Calculated properties

## GaAl<sub>4</sub>P<sub>5</sub> (space group I-4), -0.5% biaxial strain in the (110) plane
r2SCAN+D3(BJ) results
⟨ε<sub>∞</sub>⟩: 7.694
n<sub>avg</sub> (long-wavelength limit, mean over directions): 2.774

## GaAlS<sub>3</sub> (space group R32)
DFT (r2SCAN) results
average volume per atom: 17.7 A^3/atom

## RbBiSTe (space group R3m)
r2SCAN+rVV10 results
calculated E<sub>g</sub> (direct): 1.759 eV

## Cs<sub>2</sub>Mg<sub>2</sub>SbBi (space group P4mm)
PBEsol+D3(BJ) results
remark: doubtful: it includes the strain energy of another functional's geometry
formation enthalpy: -0.57 eV/atom

## Zr<sub>2</sub>AuZn (space group P4/mmm)
vdW-DF3-opt2 results
density of states within about 0.2 eV of the Fermi energy: 0.981 states/eV per atom
⟨v<sub>F</sub>⟩: 3.510 10⁵ m/s

## wurtzite gallium(III) phosphide, at 0.5 GPa
RS-DDH results
calculated band gap: 2.10 eV
experiment: GaP (P63mc): band gap = 2.19 eV (nanostructure, film, 10 K, photoluminescence excitation)

## Ta<sub>2</sub>RhAl<sub>3</sub> (space group P6<sub>3</sub>/mmc)
hybrid DFT (HSE06) results
remark: without LO-TO splitting
highest optical phonon frequency at Γ: 534 cm⁻¹

## n = 2 Ruddlesden–Popper Sr<sub>3</sub>Ti<sub>2</sub>O<sub>7</sub>, +2.25% shear strain between [100] and [001]
hybrid DFT (HSE06) results
calculated E<sub>g</sub> (direct): 3.683 eV

## CsH<sub>2</sub>I (space group Pmmn), +2.4% biaxial strain in the (001) plane
hybrid DFT (HSE06) results
calculated band gap: 5.43 eV

## La<sub>3</sub>AlO (space group Pm-3m), +2.25% shear strain between [110] and [001]
LDA+SOC results
density of states within about 0.2 eV of the Fermi energy: 0.643 states/eV per atom

## B<sub>3</sub>As<sub>2</sub>Sb (space group Imm2)
DFT (PBEsol) results
remark: doubtful
⟨ε<sub>∞</sub>⟩: 10.57
κ<sub>l</sub>,avg (300 K): 264.7 W m-1 K-1
average κ<sub>L</sub> at 300 K (isotopically pure): 318.2 W m-1 K-1
n<sub>avg</sub> (long-wavelength limit, mean over directions): 3.251

## Ca2Nb2O7 (space group C2/m)
G0W0+BSE results
exciton binding energy (lowest direct state): 1.584 eV
lowest bright exciton energy: 5.484 eV
index of refraction n at a wavelength of 589 nm accounting for electron-hole attraction: 1.875
experiment: Ca2Nb2O7 (P21): refractive index = 1.97 (single crystal, least principal value)

## NaMgAs (space group P-6m2)
hybrid DFT (HSE06) results
calculated E<sub>g</sub> (direct): 1.141 eV

## BiSbSSe<sub>2</sub> (space group P3m1)
rVV10 results
incompressibility: 36 GPa

## Na<sub>2</sub>CaGeCl<sub>6</sub> (space group R3), -1.5% biaxial strain in the (0001) plane
DFT (r2SCAN) results
remark: without LO-TO splitting
highest optical phonon frequency at Γ: 244 cm⁻¹

## PtZnAgSb (space group F-43m)
AM05 results
formation enthalpy: 0.03 eV/atom